Simulation summary

Hf3N (P6322) by DFT-r2SCAN -> ΔHf -1.05 eV/atom
CsYCdSe3 (No. 63), temperature: 600 by r²SCAN+rVV10 -> r2SCAN-BTE phonon thermal conductivity at 600 K, maximised over all directions 0.99 W/m·K, directionally averaged lattice thermal conductivity κl at 600 K for a monoisotopic composition (Peierls–Boltzmann equation, r2SCAN) 0.69 W/m·K, four-phonon scattering rate of heat-carrying phonons normalized to their total rate at 600 K (Boltzmann equation, r2SCAN functional) 24.8 %, cutoff MFP giving half of the total lattice thermal conductivity at 600 K by the BTE with the r2SCAN meta-GGA 4.4 nm, lattice contribution to the thermal conductivity along a at 600 K (Boltzmann transport, r2SCAN functional) 0.99 W/m·K, BTE-calculated b-direction phonon thermal conductivity κph at 600 K in r2SCAN 0.34 W/m·K
Sr4In2O7 (No. 14) by DFT-r2SCAN -> cell volume per atom 16.2 Å³/atom
defect chalcopyrite ZnGa2S4 by strained cells' stresses (r²SCAN+rVV10) -> P-wave modulus (AMSET input) 98 GPa
Ga2Te5 (I4/m) by HSEsol -> high-frequency dielectric constant ε∞ 12.75, frequency of the lowest-lying optic mode at the zone centre 65 cm⁻¹, highest phonon frequency at Γ with the non-analytical term correction 241 cm⁻¹
Zn3Ta2O8 (No. 15), temperature: 50, grain: 3 by DFT-r2SCAN -> r2SCAN-BTE phonon thermal conductivity at 50 K, maximised over all directions 91.95 W/m·K, directionally averaged lattice thermal conductivity κl at 50 K for a monoisotopic composition (Peierls–Boltzmann equation, r2SCAN) 85.84 W/m·K, four-phonon scattering rate of heat-carrying phonons normalized to their total rate at 50 K (Boltzmann equation, r2SCAN functional) 0.6 %, cutoff MFP giving half of the total lattice thermal conductivity at 50 K by the BTE with the r2SCAN meta-GGA 2594.3 nm, lattice contribution to the thermal conductivity along a at 50 K (Boltzmann transport, r2SCAN functional) 91.22 W/m·K, BTE-calculated b-direction phonon thermal conductivity κph at 50 K in r2SCAN 77.90 W/m·K
cubic SrTiO3 (Pm-3m) by an optimally tuned hybrid (PBE-based, with a spin-orbit correction) -> calculated direct–fundamental bandgap difference (optimally tuned hybrid functional) 0.34 eV
AgCdGaTe3 (No. 8) by r²SCAN+rVV10 -> r2SCAN-BTE phonon thermal conductivity at 300 K, maximised over all directions 1.88 W/m·K
Li2Zn3Ti6O16 (No. 4) by DFT-HSE06 -> calculated Eg^dir 4.75 eV, density ρ 4.27 g/cm^3, energy relative to the most stable decomposition products 0 meV/atom
CaGaGe (P63/mmc) by DFT-PBEsol -> density ρ 4.70 g/cm^3, energy relative to the most stable decomposition products -30 meV/atom, density of states at the Fermi energy 0.23 per eV per atom
(01-11)-oriented EuGe2-type SrGe2 surface by r²SCAN+rVV10 -> specific surface energy 0.73 J/m²
Lu7Ni2Te2 (No. 44) by r²SCAN+rVV10 -> density ρ 10.06 g/cm^3, energy relative to the most stable decomposition products -11 meV/atom, atomization energy per atom 4.98 eV/atom, density of states at the Fermi energy 0.75 per eV per atom
Nb3N2 (R-3c) by r²SCAN+rVV10 -> cell volume per atom 12.4 Å³/atom
Li5AlO4 (Pbca) by DFT-r2SCAN -> ΔHf -2.40 eV/atom
LaMoN3 (C2/c) by DFT-r2SCAN -> ΔHf -1.10 eV/atom
(10-10)-oriented CrRh3 surface (No. 187) by DFT-r2SCAN -> specific surface energy 2.33 J/m²
1T-WS2 by vdW-DF3-opt2 -> density ρ 7.72 g/cm^3, energy relative to the most stable decomposition products 290 meV/atom, density of states at the Fermi energy 0.38 per eV per atom [observed: WS2 (phase not stated): density 7.5 g/cm³ (hexagonal)]
B20 RuSi by DFT-HSE06 -> calculated VBM–CBM gap 0.74 eV [observed: band gap 0.26 eV (electrical transport)]
Ag2MgGeS4 (No. 82) by ensemble Monte Carlo (on r²SCAN's valleys corrected by HSE06) -> mean electron velocity over the first 50 nm of travel (E = 100 kV/cm) 1.90 10⁷ cm/s, drift velocity of electrons in an electric field of 100 kV/cm 1.43 10⁷ cm/s
(11-21)-oriented Hf6CN2 surface (No. 162) by DFT-r2SCAN -> specific surface energy 2.08 J/m²
cubic perovskite BaMoO3 (Pm-3m) by DFT-r2SCAN -> principal plasma energy ratio ħω_p,mid/ħω_p,max 0.37, solar absorption efficiency of a flat surface 51 %, T_vis (daylight, 10 nm thick film) 75 %, LSPR quality factor −ε′/ε″ (λ = 633 nm) 1.05, power reflection coefficient at 633 nm 61 %, redness minus yellowness (a* − b*) -74.5
(112)-oriented Cu2BeGeS4 surface (No. 82) by DFT-r2SCAN (remark: may be polar) -> specific surface energy 0.65 J/m²
MgTi4O8 (No. 216) by DFT-PBEsol -> bulk modulus 142 GPa
Mg3Hg2Se5 (C2) by DFT-HSE06 -> calculated VBM–CBM gap 1.99 eV
KNa2GdBr6 (No. 146) by r²SCAN+rVV10, at 0 K, by one route -> Ps 2.8 μC/cm²
NaAs (P212121) by DFT-r2SCAN -> lattice contribution to the thermal conductivity along a at 300 K (Boltzmann transport, r2SCAN functional) 1.09 W/m·K, BTE-calculated b-direction phonon thermal conductivity κph at 300 K in r2SCAN 0.63 W/m·K, κL along c at 300 K (r2SCAN-BTE) 0.64 W/m·K, cutoff MFP giving half of the total lattice thermal conductivity at 300 K by the BTE with the r2SCAN meta-GGA 8.4 nm, directionally averaged lattice thermal conductivity κl at 300 K for a monoisotopic composition (Peierls–Boltzmann equation, r2SCAN) 0.79 W/m·K, four-phonon scattering rate of heat-carrying phonons normalized to their total rate at 300 K (Boltzmann equation, r2SCAN functional) 13.7 %
MgZn3Te4 (No. 121) by a model fitted to full electron-phonon transport (PBEsol, on bands fitted to HSE06's, with spin-orbit coupling) -> peak directionally averaged thermoelectric power factor for electrons, predicted by a model fit to full matrix elements 6.9 μW/(cm K²)
Sc3TaN4 (No. 166) by DFT-r2SCAN -> net magnetic moment μ 0.00 Bohr magnetons per atom
L10 NiPt (No. 123) by phonons alone in PBEsol, with the spins held in order, at 300 K -> ρph(300 K) 4.42 μΩ cm, mean free path of conduction electrons at 300 K limited by lattice vibrations alone 24.4 nm
ReIr3 (P63/mmc), (20-21) surface by DFT-r2SCAN -> work function 5.36 eV
HfTi2O (No. 65) by DFT-r2SCAN -> phonon-limited resistivity at 300 K along the most conductive direction (r2SCAN) 15.05 μΩ cm
Fe8Ir (No. 139) by DFT-r2SCAN -> density ρ 9.73 g/cm^3, energy relative to the most stable decomposition products 5 meV/atom, atomization energy per atom 5.01 eV/atom, density of states at the Fermi energy 0.67 per eV per atom